Calculated properties

At the optB86b-vdW level, CdAlSbTe (space group R3m) shows a calculated band gap of 0.85 eV.
At the TM level, SnGe2SiO8 (space group No. 71) shows a volume of 9.8 Å³/atom.
According to LDA, ZrNbMoPd (space group No. 216) has a formation energy of -0.23 eV/atom.
According to LDA, MgScNi (space group No. 107) has a calculated band gap of 0.00 eV.
At the PBEsol level, CsAcS2 (space group No. 194) shows a formation energy of -1.90 eV/atom.
At the AM05 level, LiSr2AgSb2 (space group No. 187) shows a volume of 27.6 Å³/atom.
According to PBEsol, In4P3As (space group P3m1) has a lowest optical phonon at the zone centre (negative if imaginary) of 39.99 cm⁻¹.
According to HSE06, ScTe (space group No. 129) has a volume of 25.5 Å³/atom. As measured, ScTe (P63/mmc) has a volume of 24.71 Å³/atom (293 K, diffraction).
According to GAM, HfSn3O8 (space group No. 10) has a calculated smallest direct gap of 1.415 eV.
At the PBEsol level, B3As2Sb (space group I-4m2) (+6.75% shear strain between [001] and [110]) (remark: without LO-TO splitting) shows a highest zone-center phonon frequency of 699 cm-1.
According to PET-OMAD-S (machine-learned potential), ZrZn2 (space group P63/mmc) has a formation energy of -0.26 eV/atom. Measurements on ZrZn2 (Fd-3m) find a formation enthalpy of -148 kJ/mol, or -0.512 eV/atom (298 K).
According to PBEsol, In4AlP4As (space group Imm2) has a lowest optical phonon at the zone centre (negative if imaginary) of 46.87 cm⁻¹, a mean lattice thermal conductivity at 300 K of 20.03 W/(m K) and a mean lattice thermal conductivity at 300 K with a single isotope of each element of 20.07 W/(m K).
According to GAM, ScHfN2 (space group No. 194) has a density of states within about 0.2 eV of the Fermi level of 0.328 states/eV per atom and an energy relative to the P4/mmm structure of 54.53 meV/atom.
According to r²SCAN, Pt2Ni2CuRu3 (space group No. 69) ((001)-plane biaxial strain: +2%, cell clamped out of plane) (remark: without LO-TO splitting) has a highest zone-center phonon frequency of 237 cm-1.
At the r2SCAN+rVV10+SOC level, PbSnS2 (space group No. 38) shows a calculated smallest direct gap of 0.742 eV.
According to r2SCAN-L, HfNiAl5 (space group No. 123) has a formation energy of -0.45 eV/atom.